Calculated properties

## gamma-Ge3N4 (Fd-3m)
HSE06 hybrid DFT results
volume: 10 Å³/atom

## Ga2Ru (Fddd)
LAK results
volume: 15 Å³/atom

## tetragonal cesium superoxide
BLYP results
volume: 26 Å³/atom
expt.: volume = 24.55 Å³/atom (diffraction)

## monoclinic tungstic oxide (P21/c)
PBE+D3 results
remark: D3 may have made this false
volume: 14 Å³/atom
expt.: volume = 13.24 Å³/atom (diffraction)

## CsSbS2 (P21/c)
PBE+D3 results
volume: 32 Å³/atom
expt.: volume = 32.64 Å³/atom (diffraction)

## B6P (boron subphosphide) (R-3m)
SCAN results
volume: 9 Å³/atom

## TiCu2Rb2S4 (P42/mcm)
rev-vdW-DF2 results
volume: 23 Å³/atom
expt.: volume = 22.95 Å³/atom (153 K, diffraction)

## UAs2 (uranium diarsenide) (P4/nmm)
DFT (PBEsol) results
volume: 20 Å³/atom
expt.: volume = 21.15 Å³/atom (diffraction)